With hybrid DFT (HSE06), we obtain for monoclinic BeBaGeO₄ (No. 8) (on the lattice of BaBeSiO4) a calculated band gap of 6.01 eV.
With hybrid DFT (HSE06), we obtain for cubic NiSiP (No. 216) a calculated band gap of 0.00 eV.
With r2SCAN+D3(BJ), we obtain for rhombohedral gallium(II) sulfide (No. 166) (-0.5% uniaxial strain along [0001]) a lattice constant a of 3.587 Å, a lattice constant c of 23.06 Å, a density of 3.947 g/cm³, a mean distance to the nearest neighbour of 2.328 Å, a shortest distance from S to its first shell of neighbours of 2.328 Å and a longest distance from S to its first shell of neighbours of 2.328 Å. Measurements on unstrained GaS (3-layer polytype, R-3m) find a = 3.605, c = 23.45 Å (powder X-ray diffraction). Measurements on unstrained GaS (P63/mmc) find a density of 3.86 g/cm³ (298 K).
Calculations on GaAsO4 (I-4) with hybrid DFT (HSE06) yield a volume of 16.9 Å³ per atom. As measured, GaAsO4 (P3121) has a volume of 13.63 Å³/atom (293 K, diffraction).